- Ba2ZrTiO6 in P4/mmm: DFT-PBEsol (remark: doubtful) electron band mass 0.67 mₑ
- Ga2NP in P-6m2: rVV10 (remark: doubtful) lattice parameter c 6.462 Å
- CuCo2Ni in P-6m2: WC magnetization M 1.01 Bohr magnetons per atom
- RuRhNiAl3 in P4mm: DFT-PBEsol density 7.478 g/cm³, mean nearest-neighbor separation 2.528 Å, unit-cell edge length a 2.972 Å, lattice parameter c 8.638 Å, mean distance d_avg of the 14 nearest atoms from the Ru site 2.716 Å
- NbMnC in Pnc2, [001] axis strained uniaxially by +2.4%: DFT-PBEsol unit-cell edge length a 5.065 Å, b-axis length 4.593 Å, lattice parameter c 6.061 Å, density 7.531 g/cm³, mean nearest-neighbor separation 2.046 Å, distance from carbon to the closest atom in its first coordination shell 2.033 Å
- Mo2SeS3, sheet, -1.6% biaxial strain in its plane: DFT (LDA) E_strain 8.739 meV atom⁻¹, average in-plane stress (tensile positive) -2.938 N/m
- ordered Sn0.5Ge0.25Si0.25O2 in Cmm2: DFT-PBE enthalpy of formation -1.77 eV per atom
- ordered Si0.5Ge0.5 in P3m1, (11-20) biaxial strain, ε = +1.5%: DFT-PBEsol unit-cell edge length a 3.971 Å, lattice parameter c 19.50 Å, density 3.811 g/cm³, mean nearest-neighbor separation 2.403 Å, distance from silicon to the closest atom in its first coordination shell 2.369 Å, longest Si bond length in the first coordination shell 2.436 Å
- CdGeP2 in R3m, -1.5% biaxial strain in the (0001) plane: DFT-PBEsol atomic volume 22.4 A^3/atom; vs expt.: unstrained CdGeP2 (I-42d): volume 22.15 Å³/atom (diffraction)
- bcc Nb, (001) biaxial strain, ε = +0.75%: DFT-PBEsol DOS near EF (about ±0.2 eV) 1.484 states/eV per atom, average Fermi velocity 5.684 10⁵ m/s, E_strain 1.652 meV atom⁻¹, mean in-plane stress (negative in compression) 1.811 GPa
- ordered Sn0.25Si0.25Ge0.5 in P3m1, P3m1 chemical order, 75% hetero-pairs: DFT-PBEsol calculated energy band gap 0.00 eV
- ordered SrTi0.5Zr0.5O3 in P4/mmm: DFT-PBEsol calculated energy band gap 1.81 eV
- InB2Sb3 in P3m1: DFT-r2SCAN density 5.867 g/cm³, mean nearest-neighbor separation 2.373 Å, unit-cell edge length a 3.586 Å, lattice parameter c 25.50 Å, mean distance d_avg of the 4 nearest atoms from the B site 2.243 Å
- h-BaTiO3, [1-100] axis strained uniaxially by +1%: DFT-PBE calculated lowest direct band-gap energy E_dir 1.810 eV; vs expt.: unstrained BaTiO3 (P4mm): smallest direct gap 3.05 eV (298 K, optical absorption)
- Li2MnRhF7 in Ima2: PBE+U unit-cell edge length a 10.95 Å, b-axis length 6.794 Å, lattice parameter c 7.867 Å
- YSc4InN6 in Cm, [010] axis strained uniaxially by -1.5%: DFT-r2SCAN unit-cell edge length a 10.32 Å, b-axis length 4.544 Å, lattice parameter c 6.552 Å, density 5.329 g/cm³, mean nearest-neighbor separation 2.230 Å, distance from nitrogen to the closest atom in its first coordination shell 2.207 Å
- ordered Sr0.5Ca0.5Zr0.5Ti0.5O3 in P4_2/m: MACE-MPA-0 (machine-learned potential) atomic volume 13.0 A^3/atom
- Co2IrPd2Si5 in P4mm: AM05 DOS near EF (about ±0.2 eV) 0.586 states/eV per atom
- HfSnO4 in P-3m1, at 2 GPa: HSE06@PBE calculated energy band gap 4.05 eV
- NiSi in F-43m: DFT-PBE density 4.223 g/cm³, mean nearest-neighbor separation 2.230 Å, unit-cell edge length a 5.149 Å, closest interatomic contact involving nickel 2.230 Å; vs expt.: NiSi (B31 (MnP type), Pnma): density 5.86 g/cm³
- Sr2CdFeO4 in I4/mmm, (100) biaxial strain, ε = -1.6%: PET-OMat-S (machine-learned potential) E_strain 4.961 meV atom⁻¹, mean in-plane stress (negative in compression) -3.354 GPa
- MgZnO2 in R3m: DFT-PBEsol ε(0) 7.6
- NbTeSe, 2D slab: r2SCAN+rVV10 vacuum work function 5.35 eV
- CdZn2O3 in P6_3mc: DFT-r2SCAN (remark: without LO-TO splitting) maximum zone-center phonon frequency (no LO-TO splitting) 582 1/cm